First-principles data

compound	symmetry	case	functional	result	experimental value
Rh2GaSi2	C2/m	-	r2SCAN	a 7.136 Å; b lattice parameter 4.121 Å; length of lattice vector c 4.948 Å; calculated density 7.570 g/cc; mean nearest-neighbour distance 2.396 Å; average distance d_avg from Ga to the 6 nearest atoms 2.526 Å	-
half-Heusler HfPdSn	-	-	r2SCAN	a 6.318 Å; calculated density 10.63 g/cc; mean nearest-neighbour distance 2.736 Å	a = 6.299 Å (diffraction)
Cu2CdSnSTe3	Cm	1 GPa	r2SCAN	a 8.540 Å; b lattice parameter 8.563 Å; length of lattice vector c 7.297 Å; calculated density 5.886 g/cc; mean nearest-neighbour distance 2.455 Å; shortest center-to-vertex distance in the Cu coordination polyhedron 2.275 Å	-
eta-AuSn4	Ccce	-	r2SCAN	a 6.490 Å; b lattice parameter 12.03 Å; length of lattice vector c 6.534 Å; calculated density 8.748 g/cc; mean nearest-neighbour distance 2.891 Å; shortest center-to-vertex distance in the Au coordination polyhedron 2.891 Å	a = 6.516 Å (298 K, Bond X-ray diffractometry, on the paper's own axes); AuSn4 (η, PtSn4 type, Aea2): density 9.2 g/cm³
KHBr2	I4/mcm	-	r2SCAN	a 7.362 Å; length of lattice vector c 8.179 Å; calculated density 2.995 g/cc; mean nearest-neighbour distance 2.135 Å	-
Ti2BiSb3	Fmm2	-	r2SCAN	a 5.857 Å; b lattice parameter 9.622 Å; length of lattice vector c 9.506 Å; calculated density 8.306 g/cc; mean nearest-neighbour distance 2.930 Å; average distance d_avg from Sb to the 5 nearest atoms 2.943 Å	-
InGa6P7	R3m	4 GPa	r2SCAN	a 3.841 Å; length of lattice vector c 66.11 Å; calculated density 4.422 g/cc; mean nearest-neighbour distance 2.336 Å; shortest center-to-vertex distance in the Ga coordination polyhedron 2.314 Å; maximum first-shell Ga–neighbour separation r_max 2.344 Å	-
In5P4Sb	I-4m2	under biaxial strain of -3% in the (001) plane	r2SCAN	a 4.143 Å; length of lattice vector c 31.09 Å; calculated density 5.102 g/cc; mean nearest-neighbour distance 2.572 Å; shortest center-to-vertex distance in the Sb coordination polyhedron 2.750 Å; maximum first-shell Sb–neighbour separation r_max 2.750 Å	-
Ca3S2Te	P-3m1	-	r2SCAN	a 4.184 Å; length of lattice vector c 10.32 Å; calculated density 3.309 g/cc; mean nearest-neighbour distance 2.933 Å; shortest center-to-vertex distance in the Te coordination polyhedron 3.110 Å; maximum first-shell Te–neighbour separation r_max 3.110 Å	-
Nb2V3Fe	R-3m	under biaxial strain of +1.5% in the (0001) plane	r2SCAN	a 5.097 Å; length of lattice vector c 11.73 Å; calculated density 7.448 g/cc; mean nearest-neighbour distance 2.579 Å; shortest center-to-vertex distance in the Fe coordination polyhedron 2.446 Å; maximum first-shell Fe–neighbour separation r_max 2.446 Å	-
MgCuZnCdSe4	I-4	2 GPa	r2SCAN	a 5.767 Å; length of lattice vector c 11.38 Å; calculated density 5.105 g/cc; mean nearest-neighbour distance 2.432 Å; shortest center-to-vertex distance in the Se coordination polyhedron 2.376 Å; maximum first-shell Se–neighbour separation r_max 2.613 Å	-
Ba6Se3TeS2	C2/m	under biaxial strain of -2% in the (001) plane	r2SCAN	a 14.53 Å; b lattice parameter 6.539 Å; length of lattice vector c 9.515 Å; calculated density 4.852 g/cc; mean nearest-neighbour distance 3.221 Å; shortest center-to-vertex distance in the Se coordination polyhedron 3.266 Å	-
Zr3PtSe8	P-3m1	3 GPa	r2SCAN+D3(BJ)	a 3.716 Å; length of lattice vector c 22.81 Å; calculated density 6.700 g/cc; mean nearest-neighbour distance 2.625 Å; shortest center-to-vertex distance in the Pt coordination polyhedron 2.500 Å; maximum first-shell Pt–neighbour separation r_max 2.500 Å	-
Zn2CdHgS3Se	Pm	-	HSE06	a 6.648 Å; b lattice parameter 4.012 Å; length of lattice vector c 7.042 Å; calculated density 5.473 g/cc; mean nearest-neighbour distance 2.423 Å; interaxial angle β in the conventional cell 90.28 °	-
HfTi2O6	Cm	-	r2SCAN	a 14.48 Å; b lattice parameter 3.065 Å; length of lattice vector c 4.756 Å; calculated density 5.827 g/cc; mean nearest-neighbour distance 1.962 Å; interaxial angle β in the conventional cell 91.89 °	-
Ca6SeTe5	C2/m	-	HSE06	a 7.730 Å; b lattice parameter 13.38 Å; length of lattice vector c 7.724 Å; calculated density 4.222 g/cc; mean nearest-neighbour distance 3.097 Å; interaxial angle β in the conventional cell 109.5 °	-